Within r²SCAN+D3(BJ), K2Na2OI2 (I4/mmm) (at p = 1 GPa) is found to have a calculated bandgap of 2.04 eV. In the lab, HfS1.2Se0.8 (alloy, CdI2-type layered hexagonal, P-3m1) shows a band gap of 1.66 eV (300 K, optical absorption). ordered HfS1.2Se0.8 (Cm) was studied in PW91, where its calculated bandgap equals 0.45 eV. Within PBEsol+U, Bi2TiWO8 (C2) ([010] axis strained uniaxially by +2.4%) is found to have a calculated bandgap of 2.10 eV. As measured, Lu2CdS4 (Fd-3m) has a band gap of 2.5 eV (powder, 300 K, optical). Within HSE06, Lu2CdS4 (Fd-3m) is found to have a calculated bandgap of 2.22 eV.